DFT results

Calculations on the (10-10) face of GeOsSc (No. 189) (6.0 Å thin film) with HSEsol yield a calculated VBM–CBM gap of 0.00 eV.
With DFT-HSE06, we obtain for Hf substituting for Sc (site 1 of 2) in YSc2N3 (Pmmn) (1 in 8) (remark: doubtful: it includes the strain energy of another functional's geometry) an energy of substitution of -0.40 eV.
Calculations on the (100) face of CN2Ti3 (No. 129) (7.5 Å thin film) with HSE12s yield a workfunction of 3.22 eV.
Calculations on CaRb2S4Zn2 (No. 12) with SevenNet-0 (machine-learned potential) yield a B0 of 27 GPa.
Calculations on a neutral Pd-on-Ta antisite defect (Pd(Ta)) in Pd9Ta2Te (No. 123) (relative to the pure elements, supercell of 24 atoms) with DFT-PBEsol yield a formation enthalpy of 1.06 eV.
Experimentally, BaN2Zr (P4/nmm) has a band gap of 1.97 eV (polycrystal, optical absorption edge). With GW (G₀W₀@r2SCAN), we obtain for BaN2Zr (No. 122) a calculated largest Eg near the Fermi energy of 2.797 eV and a calculated HOMO-LUMO gap of 2.797 eV.
Calculations on a Co substitutional on Pd (Co(Pd)) (site 1 of 5) in Hf3MgPd12 (No. 123) (1-in-24 replacement) with DFT-r2SCAN yield a lattice parameter along the a axis of 3.981 Å, a c of 15.68 Å, an average distance from the impurity site to the 12 nearest atoms of 2.770 Å and a volumetric strain based on volume per atom of -0.766 %.
With DFT-HSE06, we obtain for the (100) face of ditantalum silicide (No. 140) (15.3 Å thin film) (remark: doubtful: it includes the strain energy of another functional's geometry) an E_surf of 3.52 J m⁻².
Calculations on Br substituting for Se in Zr3S5Se (P1) (1 in 4) with DFT (LDA) (remark: doubtful: it includes the strain energy of another functional's geometry) yield an energy of substitution of -0.95 eV.
With DFT-r2SCAN, we obtain for the (11-20) face of AuGaS2 (No. 166) (5.4 Å thin film) (remark: doubtful: the cell's symmetry or starting geometry may have kept it from a lower structure) an E_surf of 0.45 J m⁻².
With r2SCAN+D3(BJ), we obtain for ordered PtSSe0.75Te0.25 (No. 6) a D(E) averaged from about 0.4 eV below to about 0.4 eV above EF of 0.167 states/eV per atom.
With DFT-PBEsol, we obtain for the (100) surface of AgCuAl2Se4 (I-42m) (8.4 Å film) an IP of 5.49 eV.
Calculations on an atomically thin sheet of Nb2S10Sn3 (No. 12) (layer number N = 1) with rev-vdW-DF2 yield an IP of 6.06 eV.
Calculations on a P substitutional on S (P(S)) in AgBrHgS (No. 51) (1-in-8 replacement) with DFT (LDA) (remark: doubtful: it includes the strain energy of another functional's geometry) yield an energy of substitution of 1.43 eV.
Calculations on AlCTa2 MAX phase with optB88-vdW yield a D(E) averaged from about 0.4 eV below to about 0.4 eV above EF of 0.333 states/eV per atom.
With optB88-vdW, we obtain for the (010) surface of CsSnFBr2 (P21/m) (6.6 Å film) (remark: doubtful: the cells may differ in a second way, such as a distortion that only some of them made, so their differences needn't come from the stated change) an IP of 5.66 eV.
With MS1, we obtain for Ir3Rh (No. 221) a D(E) averaged from about 0.2 eV below to about 0.2 eV above EF of 0.974 states/eV per atom.
Calculations on neutral interstitial Cd (Cd(i)) in ordered Cd0.2Zn0.8S (No. 8) (periodic cell with 30 atoms) with DFT-HSE06 yield a max. displacement of host atoms of 1.707 Å.
Calculations on a neutral O interstitial defect (O(i)) in CGa6Ta10 (No. 162) (periodic cell with 34 atoms) with DFT-PBEsol yield a D(E) averaged from about 0.4 eV below to about 0.4 eV above EF of 0.346 states/eV per atom.
Calculations on an Au substitutional on vanadium (Au(V)) in scheelite-type yttrium orthovanadate (1-in-4 replacement) with DFT-r2SCAN yield a net magnetic moment of the simulation cell (spin only) of 1.998 μ_B and a maximum site-projected spin moment of 0.471 μ_B.
Calculations on PtAuCuIn (I-4m2) with DFT (LDA) yield a D(E) averaged from about 0.4 eV below to about 0.4 eV above EF of 0.312 states/eV per atom.
With DFT-PBEsol, we obtain for Sc3Ru2Ga (P4/mmm) a D(E) averaged from about 0.2 eV below to about 0.2 eV above EF of 0.498 states/eV per atom, an arithmetic mean of the Voigt and Reuss shear moduli of 61.17 GPa, a modulus of elasticity (Hill average) of 157.8 GPa, an elastic stiffness coefficient c11 of 227.7 GPa, an elastic stiffness coefficient c12 of 79.87 GPa and an elastic stiffness coefficient c13 of 88.06 GPa.
Calculations on a Fe substitutional on Co (Fe(Co)) in CoLaPdSb2 (No. 67) (1-in-6 replacement) with PET-OMat-S (machine-learned potential) yield an energy of substitution of 0.58 eV.
Calculations on Cr substituting for Ag in AgNCO (P21/m) (1 in 8) with r2SCAN+rVV10 (remark: doubtful) yield a maximum site-projected spin moment of 3.631 μ_B.
Calculations on the (110) surface of MgSc5Ni4 (P4/mmm) (4.5 Å film) with DFT-r2SCAN yield a D(E) averaged from about 0.2 eV below to about 0.2 eV above EF of 0.839 states/eV per atom.
Calculations on ScPtNiGa (P63mc) with DFT-r2SCAN yield a V/N of 15.7 A^3/atom.
With BLYP, we obtain for the (110) surface of MgScRhPd (F-43m) (6.7 Å film) a workfunction of 3.27 eV.
Calculations on the (100) face of F5K2Ti (No. 71) (8.0 Å thin film) with DFT-r2SCAN yield a maximum site-projected spin moment of 0.795 μ_B.
With DFT-HSE06, we obtain for a neutral P-on-Al antisite defect (P(Al)) (site 4 of 4) in Al4In2P5Sb (No. 8) (periodic cell with 36 atoms) a calculated largest Eg near the Fermi energy of 0.706 eV and a calculated HOMO-LUMO gap of 0.706 eV.
With DFT-PBEsol, we obtain for Sc2MnFeCGe2 (Cm) a V/N of 14.1 A^3/atom.
Calculations on ordered Zr0.5Ti0.5SeS (No. 10) with r2SCAN+D3(BJ) yield a V/N of 22.3 A^3/atom.
Calculations on a (010)-oriented slab of CdHgMgS3 (~8 Å thick ({100} of the parent tetragonal lattice), outermost S replaced by Te) with DFT-HSE06 yield a CBM depth below vacuum of 3.67 eV.